Simulation summary

[HSE] orthorhombic CdAt2 (space group Fdd2, No. 43): calculated band gap = 2.51 eV
[r²SCAN] tetragonal Ni-Au-Zn compound NiAu4Zn3 (space group P4/mmm, No. 123), (110) slab, 8.8 Å slab: calculated band gap = 0.00 eV
[HISS] tetragonal Ru-Pt compound Ru5Pt4 (space group I4/mmm, No. 139): calculated band gap = 0.00 eV
[GLLB-SC] GaBN2 (space group P3m1), (11-20) surface, 8.6 Å film: calculated band gap = 4.02 eV
[WC] tetragonal Ti-Ag compound Ti2Ag5 (space group I4/mmm, No. 139): calculated band gap = 0.00 eV
[HSE12s] Fe6Co, (11-20) film, about 10 Å thick ({321} on the underlying cubic axes): calculated band gap = 0.00 eV
[HISS+SOC] orthorhombic lithium scandium telluride (LiScTe2) (space group Pnnm, No. 58): calculated band gap = 1.14 eV
[GGA-PBEsol] cubic Ta-Co-Ru-Al compound Ta4CoRu7Al4 (space group P-43m, No. 215): calculated band gap = 0.00 eV
[OFR2] orthorhombic Nb-Co-Ru-Pt compound Nb5Co4Ru2Pt (space group Imm2, No. 44): calculated band gap = 0.00 eV
[HSE12] cubic FeSeS (space group P213, No. 198): calculated band gap = 2.89 eV
[HSE12s] triclinic Ag4In4TeSe7 (space group P1, No. 1): calculated band gap = 0.62 eV
[HSE] FeAl (space group Imma), (110) surface, 9.6 Å film: calculated band gap = 0.00 eV [expt.: bulk FeAl (Pm-3m): band gap = 0 eV (metallic, no gap)]
[GGA-PBEsol] tetragonal Ca-La-Ag compound CaLa4Ag5 (space group P4/mmm, No. 123), (110) slab, 10.5 Å slab: calculated band gap = 0.00 eV
[HSE] tetragonal Rh-Ni compound Rh4Ni5 (space group I4/mmm, No. 139): calculated band gap = 0.00 eV
[OFR2] La3Pt2NiIn3 (space group P-62m): calculated band gap = 0.00 eV
[HSE] rhombohedral lanthanum zinc vanadium oxide (La2ZnVO6) (space group R-3, No. 148), (11-20) slab, 8.4 Å slab: calculated band gap = 2.99 eV
[WC] hexagonal Au-Cu compound AuCu5 (space group P-62m, No. 189): calculated band gap = 0.00 eV
[HSE] trigonal Ba2H3I (space group P-3m1, No. 164): calculated band gap = 3.17 eV
[HSE] Ta2WB6 (space group R-3m): calculated band gap = 0.00 eV
[HISS] monoclinic strontium calcium indium arsenide (Sr2CaIn2As4) (space group C2/m, No. 12): calculated band gap = 0.79 eV
[DD-r²SCANH] cubic Ba3SiS5 (space group P-43m, No. 215): calculated band gap = 4.67 eV
[r²SCAN] monoclinic manganese iron cobalt germanide (MnFe5CoGe) (space group Pm, No. 6): calculated band gap = 0.00 eV
[BEEF-vdW] monoclinic platinum niobium telluride (PtNb2Te6) (space group C2/m, No. 12): calculated band gap = 0.00 eV
[r²SCAN-L] tetragonal Zr-Al compound Zr4Al (space group I4/m, No. 87): calculated band gap = 0.00 eV
[GGA-PBEsol] tetragonal cerium indium germanide (Ce2InGe2) (space group P4/mbm, No. 127): calculated band gap = 0.00 eV
[SOGGA] monoclinic Ga6P5Sb (space group Cm, No. 8): calculated band gap = 0.43 eV
[HSE] monoclinic Ca-Au-Al compound Ca2Au2Al (space group C2/c, No. 15), (100) slab, 19.7 Å slab: calculated band gap = 0.00 eV
[DFT-LDA] monoclinic NiC2N2SeS (space group Cm, No. 8): calculated band gap = 0.00 eV
[GGA-PBEsol] Ag8Cu (space group R-3), (0001) surface, 13.8 Å film: calculated band gap = 0.00 eV
[HSE] monoclinic Co-Cu-Al compound CoCu2Al8 (space group C2/m, No. 12), (001) slab, 14.9 Å slab: calculated band gap = 0.00 eV
[r²SCAN] monoclinic indium gallium aluminum antimonide (InGa3AlSb5) (space group Cm, No. 8): calculated band gap = 0.49 eV
[HSE] Nb4W5 (space group I4/mmm): calculated band gap = 0.00 eV